We ran DFT-HSE06 on rhombohedral perovskite LaAlO₃ and found that its computed energy band gap is 5.50 eV. Experimentally, it has a band gap of 5.6 eV (single crystal, optical measurement).

We ran WC on FePb in P6/mmm (spins parallel) and found that its computed energy band gap is 0.00 eV.